Simulation summary

HgNaRb2F6 in Fm-3m
functional: r2SCAN meta-GGA
remark: without LO-TO splitting
highest phonon wavenumber at q = 0 (without LO–TO splitting): 457 cm-1

Mg3Cd3S5Te in P3m1
functional: r2SCAN meta-GGA
remark: without LO-TO splitting
highest phonon wavenumber at q = 0 (without LO–TO splitting): 384 cm-1

PbCO2Cl in C2/m, -2% biaxial strain in the (010) plane
functional: DFT (PBEsol)
remark: without LO-TO splitting
highest phonon wavenumber at q = 0 (without LO–TO splitting): 1627 cm-1

MoMgO4 in C2/c
functional: MACE-MPA-0 (machine-learned potential)
remark: without LO-TO splitting
highest phonon wavenumber at q = 0 (without LO–TO splitting): 811 cm-1

Zn2CdMgS4 in Cm
functional: r2SCAN meta-GGA
remark: without LO-TO splitting
highest phonon wavenumber at q = 0 (without LO–TO splitting): 354 cm-1

K4NiSb2S8 in P-1
functional: DFT (PBEsol)
remark: without LO-TO splitting
highest phonon wavenumber at q = 0 (without LO–TO splitting): 389 cm-1

SnCdAg2Te4 in I-42m
functional: PET-MAD-S 1.6+D3(BJ) (machine-learned potential)
remark: without LO-TO splitting
highest phonon wavenumber at q = 0 (without LO–TO splitting): 178 cm-1

h-BN in P63/mmc, under uniaxial strain of -1.5% in the [1-100] direction
functional: r2SCAN+rVV10
remark: without LO-TO splitting
highest phonon wavenumber at q = 0 (without LO–TO splitting): 1415 cm-1
expt.: unstrained BN (hexagonal, AA' stacking, P63/mmc): highest zone-centre phonon 1366 cm⁻¹ (Raman spectroscopy)

Ag2CdThTe4 in P2/m
functional: r2SCAN meta-GGA
remark: without LO-TO splitting
highest phonon wavenumber at q = 0 (without LO–TO splitting): 141 cm-1

YSr2S3 in P-3m1
functional: DFT (PBEsol)
remark: without LO-TO splitting
highest phonon wavenumber at q = 0 (without LO–TO splitting): 276 cm-1

CuNbVO6 in P1
functional: DFT (PBEsol)
remark: without LO-TO splitting
highest phonon wavenumber at q = 0 (without LO–TO splitting): 922 cm-1

InAl4N2P3 in R3m, +2% biaxial strain in the (10-10) plane
functional: DFT (PBEsol)
remark: without LO-TO splitting
highest phonon wavenumber at q = 0 (without LO–TO splitting): 674 cm-1

TiSi3C4 in R3m
functional: PET-MAD-S 1.6 (machine-learned potential)
remark: without LO-TO splitting
highest phonon wavenumber at q = 0 (without LO–TO splitting): 880 cm-1

Ni2Te in Cmcm
functional: r2SCAN+rVV10
remark: without LO-TO splitting
highest phonon wavenumber at q = 0 (without LO–TO splitting): 278 cm-1

PtS in P42/mmc, +0.75% shear strain between [110] and [001]
functional: DFT (PBEsol)
remark: without LO-TO splitting
highest phonon wavenumber at q = 0 (without LO–TO splitting): 477 cm-1

In2GaAs3 in I-4m2
functional: DFT (PBEsol)
remark: without LO-TO splitting
highest phonon wavenumber at q = 0 (without LO–TO splitting): 241 cm-1

TeN2 in Fd-3m, using the WN2 cell parameters
functional: DFT (PBEsol)
remark: without LO-TO splitting
highest phonon wavenumber at q = 0 (without LO–TO splitting): 1195 cm-1

Ga4C3 in R-3m, (0001) biaxial strain, ε = -0.8%
functional: DFT (PBEsol)
remark: without LO-TO splitting
highest phonon wavenumber at q = 0 (without LO–TO splitting): 671 cm-1

Y3As2 in R-3m
functional: r2SCAN meta-GGA
remark: without LO-TO splitting
highest phonon wavenumber at q = 0 (without LO–TO splitting): 204 cm-1

Sr2AuO2Br in R-3m, on the lattice of Sr2AgO2Br
functional: r2SCAN meta-GGA
remark: without LO-TO splitting
highest phonon wavenumber at q = 0 (without LO–TO splitting): 590 cm-1

SbRh3 in Pm-3m, (001) biaxial strain, ε = +1.2%
functional: DFT-LDA
remark: without LO-TO splitting
highest phonon wavenumber at q = 0 (without LO–TO splitting): 235 cm-1

Sn4HgSeTe4 in I4mm, using the PbSn4SeTe4 cell parameters
functional: DFT (PBEsol)
remark: doubtful: the cells may differ in a second way, such as a distortion that only some of them made, so their differences needn't come from the stated change; without LO-TO splitting
highest phonon wavenumber at q = 0 (without LO–TO splitting): 121 cm-1

CoTe5 in P2/m
functional: HISS
remark: doubtful: it relaxed to a cell whose proportions differ from the given one's by over 8%; without LO-TO splitting
highest phonon wavenumber at q = 0 (without LO–TO splitting): 247 cm-1

CaZn2SiAs in I4mm
functional: PET-OMat-S (machine-learned potential)
remark: without LO-TO splitting
highest phonon wavenumber at q = 0 (without LO–TO splitting): 279 cm-1